According to SCAN, S substituting for N (S(N)) (site 2 of 4) in alpha-Si3N4 in P31c, #159 (1 in 16) has a net spin moment of the cell of 1 μB and a largest spin moment on one atom of 0.044 μB. At the LDA level, As substituting for Se (As(Se)) in a sheet of Al2SeS (1 in 9) shows an electron affinity of 5.37 eV. According to PBE, a (010)-oriented surface of IrPtGe2 in Pmc21, #26 (6.3 Å film) has a surface energy of 1.64 J/m². According to LDA, As substituting for Se (As(Se)) in AgAlSSe in R3m, #160 (under +3% of biaxial strain in the (0001) plane (on the ordered crystal's own axes), 1 in 7) has a substitution energy of 0.85 eV. According to PBEsol, a (11-20)-oriented surface of GaAlPSb in R3m, #160 (6.1 Å film) has a mean distance to the nearest neighbour of 2.420 Å, a distance between the film's outermost nuclei of 4.893 Å and a shortest distance between two atoms of 2.321 Å. At the PW91 level, a neutral C vacancy (next to 3 Hf and 3 Zr) in Hf3ZrC4 in R-3m (32-atom cell) shows a density of states within about 0.4 eV of the Fermi level of 0.194 states/eV per atom. According to PBE0@PBE, YIn2Ga9N12 in P1, #1 has a calculated widest gap near the Fermi level of 2.949 eV and a calculated gap between filled and empty levels of 2.949 eV. At the HSE03 level, a (110)-oriented surface of γ-CuI (18.9 Å film) shows a calculated smallest direct gap of 2.622 eV. In the lab, bulk CuI (F-43m) shows a band gap of 2.95 eV.